Calculated properties

* bismuth selenide (BiSe) (space group Fm-3m): PBE+D3(BJ) density 8.515 g/cm³, mean distance to the nearest neighbour 3.039 Å, lattice constant a 6.079 Å, shortest distance from Bi to another atom 3.039 Å [measured: a = 5.99 Å (halite, 298 K); BiSe (nevskite, P-3m1): density = 8.31 g/cm³ (from X-ray cell)]
* intermetallic Fe3Mn2Ni (space group P4/mmm): GGA-PBEsol density 8.655 g/cm³, mean distance to the nearest neighbour 2.397 Å, lattice constant a 2.777 Å, lattice constant c 8.364 Å, mean distance from the Mn site to its 14 nearest neighbours 2.560 Å
* Heusler LiNi2Sn: GGA-PBE density 7.440 g/cm³, mean distance to the nearest neighbour 2.602 Å, lattice constant a 6.009 Å, mean distance from the Li site to its 8 nearest neighbours 2.602 Å [measured: a = 5.963 Å (diffraction)]
* tantalum vanadium nitride (TaV3N4) (space group R-3m): GGA-PBE density 8.697 g/cm³, mean distance to the nearest neighbour 2.090 Å, lattice constant a 2.977 Å, lattice constant c 29.10 Å, mean distance from the V site to its 6 nearest neighbours 2.080 Å